Compound & Symmetry & System & Functional & Remark & Cell volume per atom [Å³/atom] & measured \\
\hline
Ga$_5$InBP$_7$ & R3m & - & HSE06 hybrid DFT & - & 19.9 & - \\
Ge & P2$_1$/m & - & r2SCAN meta-GGA & - & 23.6 & Ge (Fd-3m): volume = 22.64 Å³/atom (298 K, diffraction) \\
AlIn$_3$As$_4$ & I$\bar{4}$2m & - & PET-OMat-S (machine-learned potential) & - & 27.9 & - \\
ScAl3N4 & P3m1 & -1% biaxial strain in the (0001) plane & PET-MAD-S 1.6 (machine-learned potential) & - & 11.2 & - \\
MoAlN2 & I41/amd & - & r2SCAN meta-GGA & - & 9.3 & - \\
Zn$_4$CdTe$_5$ & P3m1 & - & r2SCAN meta-GGA & - & 29.9 & - \\
In$_4$Zn$_4$Sr$_3$Ba & Pm & - & HSE06 hybrid DFT & - & 28.0 & - \\
YZrIr2Al & I-4m2 & - & HSEsol+SOC & - & 19.3 & - \\
TaCrAs$_2$ & P$\bar{3}$m1 & - & HSE06 hybrid DFT & - & 17.4 & - \\
Al$_2$In$_3$P$_2$As$_3$ & R3m & - & GAM & - & 26.2 & - \\
Zn2In & Cmcm & - & GGA-PBEsol & doubtful & 17.9 & - \\
CuNi$_2$Y$_2$ & Immm & - & HSE06 hybrid DFT & - & 18.0 & - \\
AuNa$_4$Br$_3$ & Cmmm & - & vdW-DF-cx & - & 27.0 & - \\
CdCaNaAs & F$\bar{4}$3m & - & MS2 & - & 24.1 & - \\
Ga6PAs5 & P-4m2 & - & GGA-PBEsol & - & 22.2 & - \\
HgCa$_2$F$_6$ & Immm & under biaxial strain of -2.4% in the (001) plane & DFT-LDA & - & 12.7 & - \\